Within GW (G0W0 from LDA), trigonal AuLiCl₂ (space group P3m1, No. 156) is found to have a calculated smallest direct gap of 2.880 eV.
Within GLLB-SC, cubic ordered Mg₀.₇₅Cd₀.₂₅O (space group Pm3̄m, No. 221) is found to have a calculated smallest direct gap of 4.793 eV.
When FeSi (P213) is measured, the smallest direct gap is 0.08 eV (single crystal, 4.2 K, infrared reflectivity and THz spectroscopy). ε-FeSi (space group P213) was studied in HSEsol (remark: doubtful: the step to a band edge, which was taken from another method's bands, may not hold here), where its calculated smallest direct gap equals 1.338 eV.
tetragonal ZrSiO₄ (space group P4̄m2, No. 115) (fixed ZrTiO₄ cell) was studied in PBE, where its calculated smallest direct gap equals 1.037 eV.
In experiments on unstrained ZrO2 (monoclinic, P21/c), the smallest direct gap is 5.3 eV (electron energy loss spectroscopy). Within BLYP, polar orthorhombic ZrO₂ (+0.8% uniaxial strain parallel to [001]) is found to have a calculated smallest direct gap of 3.979 eV.
tetragonal ordered PbZr₀.₅Hf₀.₅O₃ (space group P4mm, No. 99) was studied in PBEsol+U, where its calculated smallest direct gap equals 2.598 eV.
A sheet of Sb3GaSe2Te4 was studied in HSE06@PBE, where its calculated smallest direct gap equals 0.940 eV.
Experimentally, Mg0.5Zn0.5O (alloy, P63mc) has a band gap of 4.5 eV (film). tetragonal ordered Mg₀.₅Zn₀.₅O (space group P4̄m2, No. 115) (applied [100]–[001] shear of +1.5%) was studied in HSE06@PBE, where its calculated smallest direct gap equals 3.588 eV.
A two-dimensional (2D) nanosheet of MoO₃ (strained +3% along both in-plane axes) was studied in PBEsol, where its calculated smallest direct gap equals 2.943 eV.
Within LDA, GeSiO4 (space group P-421m) is found to have a calculated smallest direct gap of 3.132 eV.
As measured, Ga3AlN4 (alloy, P63mc) has a band gap of 3.95 eV (film, 106 nm, 300 K, spectroscopic ellipsometry). Within PBE0@PBE, Ga3AlN4 (space group P-43m) (-2% biaxial strain in the (001) plane) is found to have a calculated smallest direct gap of 4.410 eV.
Within HSE06@PBE, orthorhombic Zn₃SSe₂ (space group Cmc2₁, No. 36) (-4.5% (100) biaxial strain, out-of-plane dimension fixed) is found to have a calculated smallest direct gap of 3.099 eV.
Within WC, hexagonal ordered W₀.₅Mo₀.₅Te₂ (space group P6̄m2, No. 187) ((0001) in-plane biaxial strain of +4.5%) is found to have a calculated smallest direct gap of 0.634 eV.
cubic ZrSnO₃ (space group Pm3̄m, No. 221) (fixed PbZrO₃ cell) was studied in PBE, where its calculated smallest direct gap equals 1.774 eV.
cubic Pb₂Ir₂O₇ (space group Fd3̄m, No. 227) was studied in HSE06@PBE, where its calculated smallest direct gap equals 0.806 eV.
monoclinic ZrCl₄ (space group P2/c, No. 13) was studied in PBE, where its calculated smallest direct gap equals 3.581 eV.